Calculated properties

Formula & Space group & Case & Theory & Remark & Result & experiment \\
\hline
In2Si2O5 & Fm-3m & - & HSE06 & - & calculated least direct gap 2.53 eV; calculated band gap with spin-orbit coupling 2.52 eV & - \\
KSb(PO4)2 & No. 148 & - & HSE06 & - & calculated least direct gap 5.39 eV & - \\
Dy14In2O23(O2) & No. 1 & - & HSE06 & 4f levels left out & calculated least direct gap 4.86 eV; calculated band gap with spin-orbit coupling 4.76 eV & - \\
Cd2As2Te & No. 17 & - & HSE06 & - & calculated least direct gap 1.57 eV & - \\
PtO2 & Pa-3 & - & B3LYP & - & calculated least direct gap 1.80 eV; density 12.42 g/cm³; energy above competing phases 77 meV/atom & PtO2 (phase not stated): density 10200 kg/m³ (298 K) \\
MgCd2O3 & Immm & - & HSE06 & - & calculated least direct gap 2.46 eV; calculated band gap with spin-orbit coupling 1.77 eV & - \\
TlDyO2 & No. 166 & - & HSE06 & 4f levels left out & calculated least direct gap 2.34 eV; calculated band gap with spin-orbit coupling 2.14 eV & - \\
SiO2 & Im-3m & - & HSE06 & - & calculated least direct gap 7.24 eV & SiO2 (P42/mnm): optical gap 8.75 eV (single crystal, 290 K, optical absorption threshold) \\
Co2RuO6 & No. 148 & - & HSE06 & - & calculated least direct gap 2.32 eV & - \\
Zn12ScZrTi4O7N11 & No. 6 & - & HSE06 & - & calculated least direct gap 1.98 eV; density 5.30 g/cm³; energy above competing phases 44 meV/atom & - \\
La3InS6 & No. 18 & - & HSE06 & - & calculated least direct gap 1.83 eV; calculated band gap with spin-orbit coupling 1.80 eV & - \\
Sr4Ga6O13 & I-43m & - & PBEsol & - & calculated least direct gap 2.82 eV & - \\
ordered Rb0.25Na0.5Li0.25ScO2 & No. 194 & - & HSE06 & - & calculated least direct gap 5.98 eV; calculated band gap with spin-orbit coupling 5.27 eV; density 3.87 g/cm³; energy above competing phases 23 meV/atom & - \\
LuPaO4 & I41/amd & - & HSE06 & - & calculated least direct gap 4.50 eV & - \\
spinel Co3O4 & - & - & HSE06 & - & calculated least direct gap 3.54 eV; density 6.12 g/cm³; energy above competing phases -122 meV/atom & density 6.11 g/cm³ (spinel, X-ray density) \\
CdAl2S4 & No. 121 & - & HSE06 & - & calculated least direct gap 3.77 eV; calculated band gap with spin-orbit coupling 3.68 eV & CdAl2S4 (I-4): band gap 3.82 eV (single crystal, 295 K, transmittance and reflectance), band gap 3.94 eV (single crystal, 85 K, transmittance and reflectance) \\
Mg2SI2 & No. 165 & - & HSE06 & - & calculated least direct gap 3.63 eV & - \\
BaGaSbO & No. 186 & - & HSE06 & - & calculated least direct gap 1.66 eV; calculated band gap with spin-orbit coupling 1.44 eV & - \\
ScAuGe & F-43m & - & HSE06 & - & calculated least direct gap 1.27 eV; calculated band gap with spin-orbit coupling 0.34 eV & - \\
Ba2CaPoO6 & Fm-3m & no spin & r2SCANh & - & calculated least direct gap 3.29 eV; density 6.56 g/cm³ & - \\
NaLiSnWN4 & No. 82 & - & HSE06 & - & calculated least direct gap 2.22 eV & - \\
Li2SrC3 & I4/mmm & - & r2SCAN & - & calculated least direct gap 1.34 eV & - \\
ordered Zn2Ga0.5Al0.5AsSe2 & No. 21 & - & r2SCAN & - & calculated least direct gap 1.52 eV & - \\
orthorhombic BeSiN2 & No. 33 & - & r2SCANh & - & calculated least direct gap 6.72 eV; density 3.26 g/cm³ & density 3.24 g/cm³ (298 K, X-ray) \\
KAgCuSbS4 & I-4 & - & HSE06+D3 & - & calculated least direct gap 2.18 eV; calculated band gap with spin-orbit coupling 1.63 eV; density 4.22 g/cm³; energy above competing phases 28 meV/atom & - \\
ordered Hf0.5Zr0.5Se2 & No. 10 & - & HSE06 & - & calculated least direct gap 1.22 eV & - \\
RbLuO2 & No. 194 & - & HSE06 & - & calculated least direct gap 5.26 eV & - \\
Ac4Be3O9 & No. 4 & - & r2SCAN & - & calculated least direct gap 4.14 eV & - \\
K2Ni(CN)4 & P21/c & - & HSE06 & - & calculated least direct gap 5.04 eV & - \\
CsAlO2 & No. 227 & - & r2SCAN & - & calculated least direct gap 5.38 eV & - \\
KAl6O2N5 & No. 115 & - & HSE06 & - & calculated least direct gap 4.95 eV & - \\
ScAsO3 & No. 148 & - & HSE06 & - & calculated least direct gap 4.76 eV & - \\